Simulation summary

| Compound | Symmetry | System | experiment | Functional | Remark | Result |
|---|---|---|---|---|---|---|
| Ti2V3Fe intermetallic | R-3m | neutral Ti_V defect, 24-atom cell | - | DFT-PBEsol | - | density of electronic states g(E) within roughly 0.4 eV on either side of the Fermi level 1.146 states/eV per atom |
| Co8Fe4SiGe3 | Pm-3m | - | - | DFT-r2SCAN | - | E_f -0.19 eV per atom |
| HfMoN2 (hafnium molybdenum nitride) | Pnma | - | - | PET-OMat-S (machine-learned potential) | - | lowest zone-centre optic mode frequency (negative when imaginary) 90.48 1/cm |
| PtPd5 intermetallic | C2/m | neutral V_Pd defect (site 3 of 3), 36-atom cell | - | DFT-r2SCAN | - | average outward breathing displacement of the defect's nearest neighbours -0.055 angstrom; greatest distance moved by any host atom 0.072 angstrom |
| HfCuAl2 intermetallic | P4/mmm | vanadium dopant on a Hf site, 1 in 8 | - | PET-OMat-S (machine-learned potential) | - | substitutional energy 0.68 eV |
| MgZnAg4Si2S8 | Amm2 | - | - | DFT-r2SCAN | - | CBM effective mass 0.24 m_0 |
| InGa2Al2N5 (indium gallium aluminum nitride) | Imm2 | - | - | DFT-PBEsol | - | computed largest Eg near the Fermi energy 1.752 eV; computed electronic gap between occupied and empty levels 1.752 eV |
| Cd5MgS2Te4 | P3m1 | Sb_Te defect (site 3 of 4), 1 in 12 | - | DFT-HSE06 | doubtful: the run may have ended in a false, metastable or unconverged electronic or spin state | computed largest Eg near the Fermi energy 0.631 eV; net μ_spin per cell 0.000 μB; maximum site-projected spin moment 0.000 μB |
| YbNi4As2 | P42/mnm | (001) surface, 9.2 Å film | bulk YbNi4As2 (P42/mnm): band gap = 0 eV (a metal, no gap) | DFT-HSE06 | - | computed band-gap energy 0.00 eV |
| Fe3CoNi12 intermetallic | P4/mmm | Cu_Ni defect (site 1 of 5), 4.17% Cu | - | r2SCAN+rVV10 | - | density of electronic states g(E) within roughly 0.4 eV on either side of the Fermi level 0.727 states/eV per atom; spin polarisation near the Fermi level -63.26 %; net μ_spin per cell 39.24 μB; maximum site-projected spin moment 3.199 μB |
| CaPtGa2 intermetallic | - | (010)-oriented slab, about 10 Å thick, with Ba for the outermost Ca | - | DFT-HSE06 | - | E_vac − EF 1.75 eV |
| copper chromium disulfide (11-20) | R3m | 3.5 Å film | - | DFT-PBEsol | - | E_vac − EF 4.84 eV |